{"compound": "tetragonal Ca4Bi2O", "space_group": "I4/mmm", "system": "[100] axis strained uniaxially by +1.5%", "method": "HSE12", "calculated E_gap [eV]": 1.7}
{"compound": "orthorhombic Sb2SeO6", "space_group": "Ccce", "method": "r²SCAN", "calculated E_gap [eV]": 1.9}
{"compound": "CdSn5O6", "system": "ultrathin sheet", "method": "r²SCAN", "calculated E_gap [eV]": 1.8}
{"compound": "triclinic C14H14N4O6", "space_group": "P-1", "system": "[010] axis strained uniaxially by -1.2%", "method": "rVV10", "calculated E_gap [eV]": 1.8}
{"compound": "MgVO3", "space_group": "Cmcm", "method": "LAK", "calculated E_gap [eV]": 1.9}
{"compound": "tetragonal Cd4SSe2Te", "space_group": "I-4m2", "method": "WC", "calculated E_gap [eV]": 0.0}
{"compound": "triclinic Na3Cu3As2Se2S6", "space_group": "P1", "method": "HSE", "calculated E_gap [eV]": 1.8}
{"compound": "β-Y2Si2O7", "space_group": "C2/m", "method": "HSE03", "calculated E_gap [eV]": 6.3}
{"compound": "tetragonal Mg4VO5", "space_group": "I4/m", "system": "↑↑ spin arrangement", "method": "PBE0-1/3", "calculated E_gap [eV]": 4.4}
{"compound": "tetragonal Sn4CdS4Te", "space_group": "I4/m", "system": "lattice parameters set to Pb4CdS4Te values", "method": "r²SCAN", "calculated E_gap [eV]": 0.5}
{"compound": "Ta3W2Mo3", "space_group": "Pmmm", "system": "+1% biaxial strain in the (001) plane", "method": "MN15-L", "calculated E_gap [eV]": 0.0}
{"compound": "tetragonal Ir5Al", "space_group": "P4/mmm", "method": "HSE", "calculated E_gap [eV]": 0.0}
{"compound": "orthorhombic Sn4PbSi3", "space_group": "Amm2", "method": "HSE", "calculated E_gap [eV]": 0.0}
{"compound": "LaHfNO2", "space_group": "Imma", "system": "at 2.5 GPa", "experiment": "LaHfNO2 (Pnma) at ambient pressure: band gap 3.35 eV", "method": "HSE06@PBE", "calculated E_gap [eV]": 3.5}
{"compound": "CoPtF6", "space_group": "P-31c", "method": "HISS", "calculated E_gap [eV]": 4.3}
{"compound": "tetragonal TaGeAs", "space_group": "P4/nmm", "method": "r²SCAN", "calculated E_gap [eV]": 0.0}